Calculated properties

- MgHfN<sub>2</sub> [No. 141]: DFT-LDA atomic volume 10.8 Å³ per atom
- monoclinic As<sub>2</sub>Se<sub>3</sub>: HSE06+D3(BJ) atomic volume 23.8 Å³ per atom [measured: volume 25.62 Å³/atom (diffraction)]